Computed values

Rb2ClBr (space group P4/mmm) | PBEsol+D3(BJ) | mean atomic volume: 34.9 A^3/atom
Ta4P4TeSe3 (space group #5) | HSE | mean atomic volume: 17.7 A^3/atom
CdSe (space group P3221) | r2SCAN+D3(BJ) | mean atomic volume: 24.3 A^3/atom [experimental value: CdSe (P63mc): volume 28.05 Å³/atom (diffraction)]
2H-gallium(III) arsenide, -1.5% (11-20) biaxial strain | LDA | mean atomic volume: 21.5 A^3/atom [experimental value: unstrained GaAs (F-43m): volume 22.59 Å³/atom (diffraction)]
Cd4HgS3Se2 (space group Imm2) | Stillinger-Weber (force field) | mean atomic volume: 26.0 A^3/atom
γ-CuBr (space group F-43m), at 1 GPa | HSE | mean atomic volume: 23.1 A^3/atom [experimental value: CuBr (F-43m) at ambient pressure: volume 23.03 Å³/atom (diffraction)]
bismuth triselenide (space group #12) | PET-MAD-S 1.6+D3(BJ) (machine-learned potential) | mean atomic volume: 28.8 A^3/atom [experimental value: Bi2Se3 (R-3m): volume 28.38 Å³/atom (diffraction)]
MgPd2Al (space group #225) | WC | mean atomic volume: 14.9 A^3/atom
LaCoNiP2 (space group I-4m2), +2% biaxial strain in the (001) plane | HSE12 (remark: doubtful: it relaxed to a cell whose proportions differ from the given one's by over 8%) | mean atomic volume: 15.3 A^3/atom
TaMoW6 (space group #65) | GGA-PBEsol | mean atomic volume: 15.8 A^3/atom
Au2Ga2Te3Se (space group #5), -2.4% (001) biaxial strain | r2SCAN+D3(BJ) | mean atomic volume: 27.5 A^3/atom
Pb2CdSn2S5 (space group #166) | PET-OMat-S (machine-learned potential) | mean atomic volume: 24.9 A^3/atom
MgCdPb2P4 (space group #82) | BEEF-vdW | mean atomic volume: 27.9 A^3/atom
half-Heusler ScPdSb (space group F-43m) | HSE | mean atomic volume: 21.1 A^3/atom
Sn4PbGeSi2 (space group #8), -1.5% (001) biaxial strain | r²SCAN | mean atomic volume: 29.4 A^3/atom
Cu5Sn (space group #10) | r2SCAN+SOC | mean atomic volume: 13.1 A^3/atom
magnesium aluminum oxide (space group #63), +1.5% [100] uniaxial strain | rigid-ion Morse (force field) | mean atomic volume: 8.6 A^3/atom [experimental value: unstrained MgAl2O4 (Fd-3m): volume 9.87 Å³/atom (diffraction)]
SnPb2SiO8 (space group #65) | SG4 | mean atomic volume: 11.9 A^3/atom
AuCu5 (space group #189) | GGA-PBEsol | mean atomic volume: 12.4 A^3/atom
KZn2BO3Cl2 (space group #155), +0.75% (0001) biaxial strain | HSE | mean atomic volume: 21.3 A^3/atom
CdHg2Se3 (space group #156) | PET-OMAD-S (machine-learned potential) | mean atomic volume: 28.6 A^3/atom
ReSSe (space group F-43m) | rev-vdW-DF2 | mean atomic volume: 19.0 A^3/atom
AuAg4Sn (space group #12) | HSE | mean atomic volume: 18.5 A^3/atom
V3Mo2 (space group #166) | HSE | mean atomic volume: 13.9 A^3/atom